Calculated properties

Crystal	Symmetry	Case	experiment	Method	Average volume per atom [Å3/atom]
Ag4CuIn3	P3m1	-	-	PET-OMat-S (machine-learned potential)	19.7
CaCu2Se2	P-3m1	-	-	HSE06	19.9
AuPd3	Cmmm	P = 1.5 GPa	-	r2SCAN	15.4
HfNi4S4	I-42m	-	-	HSE12	16.4
PdAgCuS4	Imma	at 3 GPa	-	PBEsol	17.4
NbRu4Al3	Cmmm	-1.6% biaxial strain in the (100) plane	-	PBEsol	13.5
Nb5S2	I4/mmm	-	-	HSE06+D3(BJ)	15.9
NaO8P3	C2/m	-	-	PBEsol	11.3
AsC2CdTa4	P-6m2	-	-	r2SCAN	15.0
In4S2SeTe	P1	-	-	r2SCAN+D3(BJ)	29.9
AuIn12PtSr2	I4/mmm	-	-	HSE03	26.6
AlCaCl5	C2/c	-	-	r2SCAN	25.0
InSe	I4/mmm	-	-	r2SCAN	25.1
B2GaNSb2	P3m1	-	-	LDA	15.6
Al7As7InSb	Cm	-	-	PBEsol	24.2
Al7NSb6	I-4m2	-	-	HSE06	25.5
Bi4S7Sn	Cm	uniaxially strained by -3% along [100]	-	r2SCAN	26.1
SZr	P63/mmc	-	SZr (P4/nmm): volume = 19.88 Å³/atom (diffraction)	PBEsol	17.1
CuLuO3	Pm-3m	-	-	SevenNet-0 (machine-learned potential)	10.5
AlSiSbN4	R3	-	-	LDA	16.7
Cr2Mo4Ta3	P-3m1	-	-	MACE-MPA-0 (machine-learned potential)	15.6
cubic perovskite KO3Ta	-	-	volume = 12.69 Å³/atom (298 K, diffraction)	LDA	12.2
Au3Ag4	Immm	+2.25% uniaxial strain along [100]	-	EAM (force field)	16.9
Na2O4Se	Cmcm	-	Na2O4Se (Fddd): volume = 13.94 Å³/atom (diffraction)	PET-OMat-S (machine-learned potential)	14.6
β-W-type InNb3	-	+2% biaxial strain parallel to (001)	unstrained InNb3 (Pm-3n): volume = 18.64 Å³/atom (diffraction)	PBEsol	18.6
Mg4SSe3	Pmm2	-	-	HSE06	25.4
TaTi5	P6/mmm	-	-	EAM (force field)	18.1
CN2NbW2	Amm2	uniaxially strained by -1% along [100]	-	PBEsol	10.3
AgCu2La2	Immm	-	-	PBEsol	21.5
C4Cl6Ge2O4Ru	P21/c	P = 1 GPa	C4Cl6Ge2O4Ru (P21/c) at ambient pressure: volume = 22.58 Å³/atom (diffraction)	HSE06+D3	20.9
B2Cr	R-3m	+1.2% biaxial strain parallel to (10-10)	unstrained B2Cr (P6/mmm): volume = 7.82 Å³/atom (diffraction)	SevenNet-0 (machine-learned potential)	8.1
LaO6Pb2Ta	R-3	-	-	r2SCAN	15.6